r2SCAN predicts that barium zinc thorium oxide (BaZn$_{2}$ThO$_{5}$) (space group P4/mmm, no. 123) has an atomic volume of 13.7 Å³/atom. PBEsol gives BaPaP2 (space group R-3m) an atomic volume of 26.4 Å³/atom. r2SCAN gives intermetallic BaPd$_{3}$Zn$_{2}$ (space group Cmmm, no. 65) an atomic volume of 19.1 Å³/atom. r2SCAN predicts that ErTaO$_{4}$ (erbium tantalate) (space group I4$_{1}$/amd, no. 141) has an atomic volume of 14.3 Å³/atom. As measured, ErTaO4 (P2/c) has a volume of 12.17 Å³/atom (diffraction). r2SCAN gives intermetallic ThPa$_{3}$Co$_{4}$Sn$_{4}$ (space group P$\bar{4}$m2, no. 115) an atomic volume of 21.7 Å³/atom. r2SCAN+rVV10 gives NaAlS2 (space group Cc) an atomic volume of 21.1 Å³/atom. r2SCAN+rVV10 predicts that UV2O8 (space group Pnma) has an atomic volume of 14.7 Å³/atom. Experimentally, it has a volume of 15.90 Å³/atom (diffraction). r2SCAN predicts that osmium aluminum silicide (Os$_{4}$AlSi$_{3}$) (space group Im$\bar{3}$m, no. 229) has an atomic volume of 12.8 Å³/atom. r2SCAN+rVV10 gives KScSeS (space group R3m) an atomic volume of 24.1 Å³/atom. r2SCAN gives TiCuAl2 (space group P4/mmm) an atomic volume of 14.4 Å³/atom. r2SCAN+rVV10 gives BaGeI$_{4}$Pb (space group P2/m, no. 10) an atomic volume of 46.6 Å³/atom. r2SCAN+D4 gives GaTeI (space group P3m1) an atomic volume of 35.2 Å³/atom. r2SCAN+rVV10 gives InSeBr (space group Pmmn) an atomic volume of 27.8 Å³/atom. r2SCAN+D4 predicts that Bi$_{2}$Cl$_{3}$O$_{3}$Y (space group C2/m, no. 12) has an atomic volume of 18.4 Å³/atom. r2SCAN gives magnesium gallium chloride (MgGaCl$_{3}$) (space group Pnma, no. 62) an atomic volume of 24.5 Å³/atom. r2SCAN+rVV10 predicts that cesium zinc fluoride (Cs$_{2}$ZnF$_{4}$) (space group I4/mmm, no. 139) has an atomic volume of 18.3 Å³/atom.